compound; space group; case; method; remark; result; experiment
orthorhombic LaTiNO2; #51; -; LAK; -; cell volume per atom 13 Å3/atom; -
tetragonal Bi2O2Se; #139; -0.8% uniaxial strain along [100]; DFT (r2SCAN); -; calculated smallest direct gap 1.743 eV; -
tetragonal niobium vanadium fluoride (NbVF6); #139; -1% biaxial strain in the (110) plane; MACE-MPA-0 (machine-learned potential); doubtful; cell volume per atom 17 Å3/atom; -
Sr2Ta2O7; Cmc21; +0.75% uniaxial strain along [010]; DFT-PBEsol; -; average electron effective mass 0.67 m_0; -
C2H8N6NiS2; P21/c; -; hybrid DFT (HSE06); -; calculated electronic band gap 3.2 eV; -
trigonal MoSiGe; #153; +1.5% biaxial strain in the (11-20) plane, other dimensions held; DFT-PBEsol; -; "strain energy per atom 9.453 meV per atom; average in-plane stress (tensile positive) 7.071 GPa"; -
orthorhombic Mn-In compound Mn5In; #65; +2% uniaxial strain along [010]; DFT (r2SCAN); doubtful: it relaxed to a cell whose proportions differ from the given one's by over 8%; cell volume per atom 16 Å3/atom; -
tetragonal La2Fe2O3S2; #139; -1.2% uniaxial strain along [110]; DFT-PBEsol; -; "mean density of states in a window of roughly ±0.2 eV centred on EF 0.528 states/eV per atom; near-EF spin polarization -32.13 %; largest atomic spin magnetic moment 2.989 μ_B; strain energy per atom 1.285 meV per atom; stress along the uniaxial loading direction (positive for tension) -1.937 GPa"; unstrained La2Fe2O3S2 (anti-Sr2MnO2Mn2Sb2 type, tetragonal, I4/mmm): ordered moment = 3.3 μB (for Fe, 1.8 K, neutron powder diffraction)
SnO2; P6222; -; DFT (r2SCAN); -; cell volume per atom 23 Å3/atom; SnO2 (P42/mnm): volume = 11.92 Å³/atom (diffraction)
Au5In; P4/mmm; -; PET-OMat-S (machine-learned potential); -; cell volume per atom 19 Å3/atom; -
orthorhombic gallium aluminum selenide (GaAlSe3); #36; +1% uniaxial strain along [001]; PET-OMat-S+D3(BJ) (machine-learned potential); -; cell volume per atom 23 Å3/atom; -
SrInAlF6; P312; -; DFT-PBEsol; -; bulk modulus B0 32 GPa; -
cubic Cu-Cd compound Cu7Cd; #225; -; SevenNet-0 (machine-learned potential); -; "GH 28.42 GPa; Hill-averaged Young's modulus 78.70 GPa; single-crystal elastic constant C11 133.2 GPa; single-crystal elastic constant C12 104.1 GPa; single-crystal elastic constant C44 44.39 GPa; Poisson's ratio (Voigt–Reuss–Hill average) 0.385"; -
tetragonal cadmium ruthenium nickel carbide (CdRuNi2C); #123; -; hybrid DFT (HSE06); -; "mean density of states in a window of roughly ±0.2 eV centred on EF 0.111 states/eV per atom; GH 107.2 GPa; Hill-averaged Young's modulus 276.4 GPa; single-crystal elastic constant C11 327.5 GPa; single-crystal elastic constant C12 148.8 GPa; single-crystal elastic constant C13 126.7 GPa"; -
monoclinic cesium zinc iodide (CsZn2I5); #5; -; DFT-PBEsol; -; bulk modulus B0 8 GPa; -
tetragonal platinum indium germanide (Pt4In3Ge); #139; -; hybrid DFT (HSE06); -; mean density of states in a window of roughly ±0.2 eV centred on EF 0.291 states/eV per atom; -